First-principles data

HSE gives V5Au (Cmmm, #65) a calculated band gap of 0.0 eV.
PBEsol+DMFT predicts that SrNiIn3 (Fmm2, #42) has a largest long-lived d-shell local moment in the paramagnetic state of 0.068 μ_B, a largest equal-time local magnetic moment of any d shell of 0.943 μ_B and a quasiparticle mass renormalization of 1.126.
GGA-PBEsol predicts that Mn4Pd4BiSb3 (P-43m) has a K_0 of 106 GPa.
HSE predicts that Y6Co4NiPd (I4/mmm, #139) has an atomic volume of 21 A^3/atom.
DFT-LDA predicts that Cu2HgSnSeSTe2 (P1, #1) has an average DOS within approximately ±0.4 eV of the Fermi level of 0.156 states/eV per atom.
optB88-vdW predicts that CsCN (caesium cyanide) (Pmmn, #59) (remark: doubtful) has a reciprocal of the direction-averaged inverse hole effective mass of 1.997 m_0.
mBEEF gives Ni8Li3Cu (P-3m1, #164) (remark: doubtful: it includes the strain energy of another functional's geometry) a formation energy referenced to the P-3m1 phases of Ni2Cu and Ni2Li of -42.99 meV atom⁻¹.
r²SCAN gives NaCd2GaSeS3 (Cm, #8) a formation energy per atom of -1.0 eV atom⁻¹.
MACE-MPA-0 (machine-learned potential) gives Zr2CO (R-3m, #166) an atomic volume of 13 A^3/atom.
GGA-PBEsol predicts that Cd2Zn2SeS3 (C2, #5) (lattice fixed to that of Mg2Zn2SeS3) has a static relative permittivity of 9.
optB88-vdW gives Au2WS4 (I-42m, #121) a formation energy per atom of -0.3 eV atom⁻¹.
rev-vdW-DF2 predicts that FeIr2Rh (I-4m2) (at 4 GPa) has an average DOS within approximately ±0.2 eV of the Fermi level of 1.112 states/eV per atom, an average band velocity magnitude at E_F of 3.536 10⁵ m/s, a spin polarization near the Fermi level of 2.34 % and a maximum site-projected spin moment of 2.439 μ_B.
PET-OMAD-S (machine-learned potential) gives In3S (R-3m) a formation energy per atom of -0.2 eV atom⁻¹.
r²SCAN gives BaYTe2 (R-3m, #166) a phonon-limited basal-plane resistivity at 300 K of 28.07 uOhm cm, a 300 K lattice-scattering resistivity along c of 32.75 uOhm cm, an electron-phonon coupling constant λ of 0.295 and a 300 K electron mean free path of 7.951 nm.
DD-r²SCANH gives 3R-LaCuO2 a calculated band gap of 4.6 eV.
Experiment gives unstrained Bi2O2Se (I4/mmm) a volume of 18.49 Å³/atom (diffraction). GGA-PBEsol predicts that Bi2O2Se (bismuth oxyselenide) (I4/mmm, #139) ((110) in-plane biaxial strain of +1.5%) has an atomic volume of 19 A^3/atom.
r²SCAN gives VAl (P21/m, #11) (lattice fixed to that of NbAl) an average DOS within approximately ±0.2 eV of the Fermi level of 0.659 states/eV per atom and an average band velocity magnitude at E_F of 2.804 10⁵ m/s.
r²SCAN predicts that Ga2Te5 (I4/m) (+1.5% uniaxial strain along [100]) (remark: without LO-TO splitting) has a highest Γ-point phonon frequency of 233 cm⁻¹.
GGA-PBEsol gives MgCu2SiS2Se2 (Fmm2, #42) an atomic volume of 20 A^3/atom.
r²SCAN gives Sr2PdAg (R3m, #160) a crystal density of 4.574 g cm⁻³, a mean nearest-neighbour distance of 2.970 Å, a unit-cell edge length a of 4.615 Å, a length of lattice vector c of 23.00 Å and an average nearest-neighbor distance at the 3-coordinate Ag site of 2.665 Å.
DFT-LDA gives L12 TaRh3 (Pm-3m) (-2.4% uniaxial strain along [110]) a wavenumber of the lowest-lying optical phonon at the Brillouin zone centre (negative if imaginary) of 131.4 cm⁻¹.
SOGGA gives Mo3SnS6Se2 (P3m1) (remark: doubtful: it includes the strain energy of another functional's geometry) a formation energy per atom of -0.6 eV atom⁻¹.
Measurements on GaAs0.6P0.4 (alloy, F-43m) find a band gap of 1.91 eV (300 K). r²SCAN0 predicts that Ga5P2As3 (Imm2, #44) has a calculated band gap of 2.7 eV.
SG4 gives Ti3MoRh2 (P4/mmm, #123) an average DOS within approximately ±0.2 eV of the Fermi level of 0.693 states/eV per atom.
HISS predicts that TlAlSSe (Pm) has a calculated band gap of 1.1 eV.
GGA-PBEsol gives SnGeSi8 (Cm) a calculated band gap of 0.2 eV.
GGA-PBEsol predicts that Co2Fe (C2/c, #15) (remark: without LO-TO splitting) has a highest Γ-point phonon frequency of 309 cm⁻¹.
HSE predicts that Ge2N2S (I4/mmm) has a wavenumber of the lowest-lying optical phonon at the Brillouin zone centre (negative if imaginary) of -214.4 cm⁻¹.
Measurements on unstrained YN (Fm-3m) find a band gap of 1.5 eV. DFT-LDA gives YN (yttrium(III) nitride) (P63/mmc, #194) (under +4.5% shear between [1-100] and [11-20]) a calculated band gap of 0.5 eV.
HSE gives Ta3Cr (P4/mmm, #123) an average DOS within approximately ±0.2 eV of the Fermi level of 0.851 states/eV per atom and an average band velocity magnitude at E_F of 4.959 10⁵ m/s.
GGA-PBEsol gives CsLi2AsBr6 (R-3, #148) an atomic volume of 33 A^3/atom.
r²SCAN gives Cu2CdSiS3Se (Cm, #8) an atomic volume of 20 A^3/atom.